Compound & Symmetry & System & Functional & Remark & Computed band gap [eV] & measured \\
\hline
Th2S3 & Pnma & - & r2SCAN+rVV10 & - & 0.00 & - \\
rhombohedral SmOF & - & - & GW (G0W0@r2SCAN) & 4f levels left out & 7.20 & - \\
La5Pb2As & Pbam & no spin & r2SCAN+rVV10 & - & 0.00 & - \\
ErGaF6 & Fm-3m & - & HSE06 & 4f levels left out & 9.02 & - \\
La2Y3Ru2 & C2/m & - & r2SCAN & - & 0.00 & - \\
10H-SiC & P3m1 & - & DD-r2SCANH & - & 3.26 & SiC (6H, P63mc): band gap = 2.86 eV (300 K) \\
Cu8CoAl15O32 & C2/m & - & r2SCAN+U & - & 1.55 & - \\
Zn2SnSiAs4 & I-4 & - & evGW0 & - & 1.49 & - \\
Lu8Y7ScO24 & P-3m1 & - & r2SCAN0 & - & 5.79 & - \\
GaSn15O32 & Fmmm & - & B3LYP & - & 0.90 & - \\
PbLaO2Cl & I4mm & - & r2SCAN+rVV10 & - & 3.43 & - \\
La12VSb3O28 & C2/m & without spin polarization & r2SCANh & - & 3.11 & - \\
FeAl7Si8O28 & P1 & - & HSE06 & - & 4.15 & - \\
U2Mo & I4/mmm & - & r2SCAN+rVV10 & - & 0.00 & - \\
TiSi2O6 & C2/c & - & DD-r2SCANH & - & 6.75 & - \\
Sb2OS2 & P-1 & - & HSE06+D3 & - & 1.79 & - \\
petzite Ag3AuTe2 & - & - & HSE06 & - & 0.60 & band gap = 0.58 eV (cubic petzite, powder, 300 K, UV-Vis-NIR diffuse reflectance) \\
YSc15In16S48 & P1 & - & HSE06+D3 & - & 2.62 & - \\
Y2C electride & - & - & r2SCAN+D4 & - & 0.00 & band gap = 0 eV (metallic, no gap) \\
Be16Ge15BiAs32 & P-4 & - & r2SCANh & - & 0.00 & - \\
RbAuSe & Cmcm & - & DD-r2SCANH with spin-orbit coupling & - & 3.28 & - \\
Ag2TiO3 & C2/c & - & HSE06 & - & 2.68 & - \\
Lu2PdO4 & Cmce & - & HSE06 & - & 2.05 & - \\
Ca7Ag16MgTe16 & P-3m1 & - & HSEsol & - & 1.22 & - \\